Simulation summary

BiSbTe<sub>3</sub> (R3m, no. 160), 2D sheet, 1 layer thick | HSE06@PBE | computed direct gap E<sub>g</sub>,dir 1.399 eV
defect stannite zinc thiogallate(101), t<sub>film</sub> = 18.6 Å | DFT (PBEsol) | computed direct gap E<sub>g</sub>,dir 1.777 eV
KLaTi<sub>2</sub>O<sub>6</sub>(100) (I-42m, no. 121), t<sub>film</sub> = 10.9 Å | DFT (PBEsol) | computed direct gap E<sub>g</sub>,dir 2.426 eV
ordered Ga<sub>0.6</sub>Al<sub>0.4</sub>P (Cm, no. 8) | DFT (PBE) | computed direct gap E<sub>g</sub>,dir 2.019 eV
ordered Sn<sub>0.5</sub>Ge<sub>0.5</sub>(10-10) (P-3m1, no. 164), H-passivated thin film, t = 3.7 Å | DFT (PBEsol) | computed direct gap E<sub>g</sub>,dir 0.390 eV
ordered ZnS<sub>0.5</sub>Te<sub>0.5</sub>(11-20) (P3m1, no. 156), t<sub>film</sub> = 4.0 Å | DFT (PBE) | computed direct gap E<sub>g</sub>,dir 3.216 eV
ZrTiS4 (P21/m), (010) surface, 3.7 Å film | r2SCAN meta-GGA | computed direct gap E<sub>g</sub>,dir 1.753 eV
2H-WTe2 (P63/mmc), sheet, 1 layer | rVV10 | computed direct gap E<sub>g</sub>,dir 1.023 eV
cubic scandium nitride(001), t<sub>film</sub> = 13.6 Å | HSE06 hybrid DFT | computed direct gap E<sub>g</sub>,dir 0.980 eV; vs expt.: bulk ScN (rock-salt, Fm-3m): smallest direct gap = 2.1 eV
ordered AlP<sub>0.25</sub>As<sub>0.5</sub>Sb<sub>0.25</sub> (P3m1, no. 156) | PBE0@PBE | computed direct gap E<sub>g</sub>,dir 1.862 eV
InGa<sub>2</sub>PAs<sub>2</sub> (P3m1, no. 156) | HSE06 hybrid DFT | computed direct gap E<sub>g</sub>,dir 0.922 eV
In<sub>3</sub>PSb<sub>2</sub>(010) (Imm2, no. 44), t<sub>film</sub> = 13.4 Å | HSE06+D3(BJ) | computed direct gap E<sub>g</sub>,dir 1.045 eV
hexagonal WO3 (P6/mmm), (11-20) surface, 12.3 Å film | DFT (PBEsol) | computed direct gap E<sub>g</sub>,dir 1.046 eV; vs expt.: bulk WO3 (P21/c): smallest direct gap = 3.5 eV (direct optical gap, photoelectrochemical)
Cs2CuNbSe4 (Fddd), (100) surface, 5.7 Å film | HSE06 hybrid DFT | computed direct gap E<sub>g</sub>,dir 1.226 eV
2H-WSSe (P6<sub>3</sub>mc, no. 186), 2D sheet, 2L | revTPSS | computed direct gap E<sub>g</sub>,dir 1.227 eV; vs expt.: WSSe (alloy, P63/mmc): optical gap = 1.77 eV (1 layer, micro-photoluminescence peak)
TaNbAsP (Imm2), (010) surface, 3.4 Å film | rev-vdW-DF2 (remark: doubtful: the gap is so narrow that the bands may be crossed or inverted) | computed direct gap E<sub>g</sub>,dir 0.087 eV
antimony triselenide (Pnma, no. 62), 2D sheet, 1 layer thick | SCAN | computed direct gap E<sub>g</sub>,dir 1.004 eV; vs expt.: bulk Sb2Se3 (Pnma): smallest direct gap = 1.22 eV
ordered Sn<sub>0.25</sub>Ge<sub>0.75</sub>(11-20) (P3m1, no. 156), H-passivated thin film, t = 6.2 Å | DFT (PBE) | computed direct gap E<sub>g</sub>,dir 1.941 eV
K2NiF4-type barium orthoplumbate | DFT (PBEsol) | computed direct gap E<sub>g</sub>,dir 1.839 eV
GeBi<sub>2</sub>Te<sub>4</sub> (R3m, no. 160), 2D sheet, 1 layer thick | LDA (VWN) | computed direct gap E<sub>g</sub>,dir 0.606 eV; vs expt.: bulk GeBi2Te4 (trigonal, R-3m): band gap = 0.19 eV
ordered Cd<sub>0.5</sub>Zn<sub>0.5</sub>Br<sub>2</sub> (C2/m, no. 12) | PBE+D3 | computed direct gap E<sub>g</sub>,dir 2.994 eV
ordered Sb<sub>2</sub>S<sub>0.5</sub>Se<sub>1.5</sub>Te (Cm, no. 8) | GLLB-SC | computed direct gap E<sub>g</sub>,dir 0.830 eV
wurtzite-derived zinc silicon nitride | HSE06@PBE | computed direct gap E<sub>g</sub>,dir 5.216 eV
ordered Ga<sub>0.5</sub>Al<sub>0.5</sub>As<sub>0.5</sub>Sb<sub>0.5</sub> (R3m, no. 160) | PBE0@PBE | computed direct gap E<sub>g</sub>,dir 1.649 eV